Simulation summary

We ran r2SCAN+rVV10 on TaOCl3 (space group P4_2/mnm) (1.5 GPa) and found that its mean electron mass is 1.04 m_e.

Experimentally, unstrained NiO (Fm-3m) has an ordered moment of 1.81 μB (for Ni, neutron diffraction). We ran rev-vdW-DF2 on cubic NiO (-0.75% biaxial strain parallel to (001)) (remark: not the ground state) and found that its density of states within about 0.2 eV of the Fermi level is 0.921 states/eV per atom, its mean Fermi velocity is 3.586 10⁵ m/s, its spin polarisation near the Fermi level is -20.86 %, its largest spin moment on one atom is 0.872 μB, its energy relative to the unstrained cell is 0.081 meV/atom and its mean in-plane stress, positive in tension is -1.418 GPa.

We ran PBE on ZrSi2N4 (space group I-42d) and found that its volume is 11 Å³/atom.

When Pb2TiSnO6 (space group Pmm2) is calculated with PBEsol, the longest distance from O to its first shell of neighbours is 2.144 Å.

When In3GaAl2N6 (space group Cm) (-1% [100] uniaxial strain) is calculated with PBEsol, the longest distance from N to its first shell of neighbours is 2.176 Å and the mean transverse strain is 0.267 %.

When NaGaSe2 (space group I-42d) is calculated with PBEsol+D3, the theoretical smallest direct gap is 1.773 eV.

When Cu5Zn8 (space group I-43m) (-0.5% biaxial strain parallel to (001)) is calculated with PBE, the energy relative to the unstrained cell is 0.476 meV/atom and the mean in-plane stress, positive in tension is -1.004 GPa.

When Ga2Ta3 (space group P4/mbm) is calculated with LDA, the energy of formation is -0.3 eV/atom.

We ran r2SCAN on PtGe3Se3Te (space group P4/mmm) (+1% [110] uniaxial strain) and found that its volume is 22 Å³/atom.

When Ge2SbGaTe5 (space group P3m1) (-1% biaxial strain in the (0001) plane) is calculated with vdW-DF-C09, the theoretical band gap is 0.0 eV.

We ran PBE on Sn2O (space group P-3m1) and found that its density is 7.064 g/cm³, its mean distance to the nearest neighbour is 2.515 Å, its lattice constant a is 3.267 Å, its lattice constant c is 6.443 Å and its mean distance from the Sn site to its 3 nearest neighbours is 2.515 Å.

Measurements on unstrained Ta3AlC2 (P63/mmc) find a volume of 13.32 Å³/atom (293 K, diffraction). We ran SevenNet-l3i5 (machine-learned potential) on Ta3AlC2 MAX phase (-0.75% [0001] uniaxial strain) and found that its volume is 13 Å³/atom.

When MnNiSSe (space group Pmc2_1) (-0.5% [100] uniaxial strain) is calculated with PBEsol, the net moment is 0.8 μB/atom.

When SrLaFeTiO6 (space group F-43m) (+1.5% strain along [111], no Poisson relaxation) is calculated with PBEsol, the net moment is 0.1 μB/atom.

When ScInN2 (space group R-3m) is calculated with LDA (remark: without LO-TO splitting), the top optical phonon is 594 cm-1.

We ran PBEsol on a two-dimensional structure of BAs and found that its ionization energy is 5.0 eV.